Crystal & Space group & System & Method & Remark & Result & experimental value \\
\hline
AlInCO & P3m1 & (11-20) surface, 8.7 Å film & GGA-PBEsol & - & valence band maximum below the vacuum level 4.85 eV & - \\
rhombohedral Ba3TiMoO8 & R3m, rhombohedral & neutral vacant barium site (6-fold site), 26-atom cell, from the pure elements & GGA-PBEsol & - & defect formation enthalpy ΔH_f 9.52 eV & - \\
rutile HfO2 & P42/mnm & (001) surface, 6.4 Å film & GGA-PBE & - & calculated direct band gap 4.340 eV & bulk HfO2 (monoclinic, P21/c): smallest direct gap 5.61 eV (powder, 300 K, diffuse reflectance) \\
MoFe2B4 & Immm & (001) surface, 18.8 Å film & optB86b-vdW & - & total magnetic moment per atom 0.28 μB/atom & - \\
monoclinic GeSi2O6 & C2, monoclinic & boron atom occupying a silicon lattice site, 1 in 8 & GGA-PBEsol & - & total spin moment per cell 1 Bohr magnetons; maximum local spin moment 0.155 Bohr magnetons & - \\
ZrTa4C5 & Immm & (010) surface, 6.8 Å film & GGA-PBE & - & average DOS within approximately ±0.2 eV of the Fermi level 0.364 states/eV per atom & - \\
orthorhombic ordered Hf0.75Zr0.25 & Pmm2, orthorhombic & neutral antisite hafnium on the zirconium sublattice, 32-atom cell & GGA-PBEsol & - & avg. 1NN radial relaxation around the defect (+ outward, − inward) -0.009 Å; max. displacement of host atoms 0.011 Å & - \\
trigonal NbWS2Se2 & P3m1, trigonal & phosphorus atom occupying a sulfur lattice site (next to 3 Nb), 1 in 8 & vdW-DF-C09 & doubtful: it includes the strain energy of another functional's geometry & substitution energy 2.12 eV & - \\